Simulation summary

As measured, unstrained SnO2 (P42/mnm) has a volume of 11.97 Å³/atom (diffraction). PBE gives tetragonal rutile tin(IV) oxide (uniaxial strain ∥ [100]: +0.75%) a volume per atom of 12.9 Å3/atom. In experiments on unstrained Co (P63/mmc), the volume is 11.07 Å³/atom (diffraction). r2SCAN predicts that hcp cobalt metal (space group P6₃/mmc) ((0001) plane strained biaxially by +0.8%) has a volume per atom of 10.8 Å3/atom.